According to DFT-r2SCAN, Sc₄SbS₄ (I4/m, no. 87) has an average DOS within approximately ±0.2 eV of the Fermi level of 0.298 states/eV per atom.

At the DFT-r2SCAN level, Cd₅Mn₃Se₄Te₄ (R3m, no. 160) (remark: not the ground state) shows a formation energy from the elements of -0.67 eV per atom.

At the DFT (LDA) level, ordered In₀.₅Al₀.₅P (R3m, no. 160) shows a volume of 22.4 Å³ per atom.

According to DFT-r2SCAN, InAlWO6 (P-31c) (+1% biaxial strain in the (0001) plane) has an a-axis lattice constant of 5.032 Å, a c lattice constant of 9.097 Å, a crystallographic density D_x of 7.019 g/cm³, an average nearest-neighbor distance of 1.941 Å, a minimum first-shell coordination distance d_min of Al of 1.908 Å and a longest Al bond length in the first coordination shell of 1.908 Å.

According to DFT-r2SCAN, In₂Ga₅As₇ (R3m, no. 160) (fixed In₂Ga₅P₇ cell) has an average nearest-neighbor distance of 2.387 Å and a ⟨d⟩ from the As site to its 4 NNs of 2.421 Å.

At the DFT (LDA) level, ZrIr₂Pd (P4/mmm, no. 123) (fixed ZrIr₂Ni cell) shows an average DOS within approximately ±0.2 eV of the Fermi level of 0.592 states/eV per atom and a Fermi-surface average of v_F of 5.310 10⁵ m/s.

According to DFT-HSE06, Ba₂CuAgCd₂S₅ (Cm, no. 8) (+2.25% (001) biaxial strain) (remark: without LO-TO splitting) has a highest Γ-point phonon frequency of 300 1/cm.

According to DFT-r2SCAN, TmBi₂S₄Br (P4/mmm, no. 123) has a formation energy from the elements of -0.94 eV per atom.

According to PBEsol+DMFT, Y2Ni3P4 (P-4m2) has a maximum dynamically screened moment of a d shell in the paramagnetic state of 0.041 Bohr magnetons, a highest instantaneous on-site magnetic moment of the d electrons of 0.976 Bohr magnetons and a quasiparticle mass renormalisation of 1.129.

According to DFT-HSE06, MgYCo₄ (F-43m, no. 216) (remark: doubtful) has a volume of 15.5 Å³ per atom.

At the MS-PBEl level, PtCoZnGa (F-43m, no. 216) (remark: not the ground state) shows a volume of 13.3 Å³ per atom.

At the DFT-r2SCAN level, Zr₂NiSb (Amm2, no. 38) shows a wavenumber of the lowest-lying optical phonon at the Brillouin zone centre (negative if imaginary) of 75.81 1/cm.

At the DFT-PBEsol level, Co₃Si (Pm-3m, no. 221) shows a formation energy from the elements of -0.32 eV per atom.

In the lab, unstrained CuAlO2 (R-3m) shows a volume of 10.04 Å³/atom (diffraction). According to PET-OMat-S+D3(BJ) (machine-learned potential), delafossite CuAlO2 (R-3m) (+3% biaxial strain in the (10-10) plane) has a volume of 10.4 Å³ per atom.

According to r²SCAN+D3(BJ)-ATM, NaLuAs2O6 (R3) has a CBM effective mass of 0.87 m0.

According to DFT-PBEsol, MgTe (R3m, no. 160) (under an applied pressure of 0.5 GPa) has a wavenumber of the lowest-lying optical phonon at the Brillouin zone centre (negative if imaginary) of 32.06 1/cm, a Tr(κ_L)/3 at 300 K of 6.753 W/(m K), a κ_lat ⊥ c at 300 K of 6.764 W/(m K), a c-axis phonon thermal conductivity κ_ph at T = 300 K of 6.730 W/(m K) and an average κ_L at 300 K (isotopically pure) of 6.927 W/(m K).

According to r²SCAN+rVV10, Co2Ga2Ge (P-3m1) has an average DOS within approximately ±0.2 eV of the Fermi level of 0.626 states/eV per atom.

According to DFT-r2SCAN, GaAl2P3 (Immm) has a crystallographic density D_x of 3.663 g/cm³, an average nearest-neighbor distance of 2.522 Å, an a-axis lattice constant of 3.594 Å, a length of lattice vector b of 5.061 Å, a c lattice constant of 10.80 Å and a ⟨d⟩ from the P site to its 6 NNs of 2.539 Å.

At the DFT-HSE06 level, Ba₂Cu₂ZnO₂Se₂ (I4/mmm, no. 139) shows a volume of 18.5 Å³ per atom.

At the DFT-r2SCAN level, BiSeO (I4/mmm, no. 139) (uniaxial strain ε = +1% along [001]) shows a calculated E_g^dir of 0.837 eV.

According to BLYP, TiNbTaN₃ (Cm, no. 8) (remark: doubtful: it includes the strain energy of another functional's geometry) has a formation energy from the elements of -1.08 eV per atom.

When unstrained ZnIn2S4 (R3m) is measured, the volume is 22.65 Å³/atom (diffraction). At the rVV10 level, 3R-ZnIn₂S₄ (+1% (0001) biaxial strain) shows a volume of 24.1 Å³ per atom.

According to DFT-HSE06, SnPbC₃Si₃ (Pm, no. 6) has an average DOS within approximately ±0.4 eV of the Fermi level of 0.172 states/eV per atom, a Voigt–Reuss–Hill shear modulus of 29.13 GPa, an E_Hill of 72.85 GPa, a maximum zone-centre phonon frequency ω_max of the modelled cell of 894.0 1/cm, a VRH Poisson's ratio of 0.250 and a longitudinal acoustic velocity (polycrystalline average) of 3.857 km/s.

According to DFT-r2SCAN, GaB2As2Sb (P3m1) has a formation energy from the elements of 0.05 eV per atom.